In2Ag (C2/m, no. 12) was studied in PBEsol, where its calculated VBM–CBM gap equals 0.00 eV. When In2Ag (C16, I4/mcm) is measured, the band gap is 0 eV (a metal, no gap).
Within revPBE, Ga5InP5As (P3m1, no. 156) (uniaxial strain ∥ [0001]: +2%, transverse dimensions constant) is found to have a calculated VBM–CBM gap of 0.45 eV.
Within GLLB-SC, HgCs2F4 (I4/mmm, no. 139) (under an applied pressure of 2 GPa) is found to have a calculated VBM–CBM gap of 4.19 eV.
HfZr3O8 (P-4m2) (-2.4% uniaxial strain along [001], other dimensions held) was studied in PBE, where its calculated VBM–CBM gap equals 3.94 eV.
Within LAK, selenium (C2/m, no. 12) is found to have a calculated VBM–CBM gap of 0.00 eV. In experiments on Se (hexagonal, P3121), the band gap is 1.74 eV (300 K).
Within PBE0, In2Zn3S6 (P3m1, no. 156) is found to have a calculated VBM–CBM gap of 1.53 eV. Experiment gives it a band gap of 2.74 eV (powder, diffuse reflectance).
Na2O (Pn-3m) (on the lattice of Ag2O) was studied in PBEsol0, where its calculated VBM–CBM gap equals 2.74 eV.
Within HSE06, ordered Sn0.5Ge0.5S1.75Se0.25 (P3m1, no. 156) is found to have a calculated VBM–CBM gap of 0.40 eV.